crystal  symmetry  theory  bulk modulus [GPa]  observed
Zr3O2  R-3c, no. 167  r²SCAN  189  -
ScZr4C4O  I4/mmm, no. 139  r²SCAN  220  -
ZrNb2C3  I4/mmm, no. 139  r²SCAN  282  -
HP-bismuth sesquioxide  -  r2SCAN+rVV10  52  bulk modulus = 32.8 GPa (equation of state from high-pressure diffraction)
NaTmZnS3  R3m, no. 160  r2SCAN+rVV10  59  -
CuOsF6  P-1  r2SCAN+U  34  -
InWO4  Pnma, no. 62  r²SCAN  22  -
RuN3F2  P-1, no. 2  r2SCAN+rVV10  23  -
MgTe  F-43m  r2SCAN+rVV10  39  -
K2ZnSb  R3m, no. 160  r²SCAN  14  -
Ti2MoC3  P6_3/mmc, no. 194  r²SCAN  299  -
Hf4CoSi  P4/mcc, no. 124  r²SCAN  139  -
TaRe2B  Pnma, no. 62  r²SCAN  341  -
Fe3Ir2TeS12  P2_1/m, no. 11  r²SCAN  65  -
La2Mg  I4/mmm, no. 139  r²SCAN  30  -
CaPd4Te2  P4_2/mnm, no. 136  GGA-PBEsol  113  -
BaW6Br3Cl11  P21  r²SCAN  6  -
Ag2HgSiTeS3  Cm, no. 8  r2SCAN+rVV10  50  -
Hf2CoRhSb2  I-42d, no. 122  r²SCAN  153  -
scandium(III) bromide  R-3, no. 148  r2SCAN+rVV10  16  -
Ag2SiS3  Cmc2_1, no. 36  r²SCAN  57  -
YInTe2  R-3m, no. 166  r²SCAN  32  -
AgScSe2  R-3m, no. 166  r2SCAN+rVV10  73  -
Y3CP  C2/m, no. 12  r²SCAN  71  -
ordered Mg0.5Cd0.5Sb2  C222_1, no. 20  r2SCAN+rVV10  36  -
YIrN2  R-3m, no. 166  r²SCAN  257  -
Dy2V2O7  Fd-3m  r2SCAN+U  216  -
Ag2CdTiTe4  I-42m, no. 121  r²SCAN  44  -
K2NaAgAl4S8  P-1, no. 2  r2SCAN+rVV10  44  -
PtAu3H2  Cmcm, no. 63  r2SCAN+D4  91  -
barium gallate  P6_3, no. 173  r²SCAN  80  -
rutile NiF2  P42/mnm  r2SCAN+U  125  bulk modulus = 119.75 GPa (298 K, isothermal)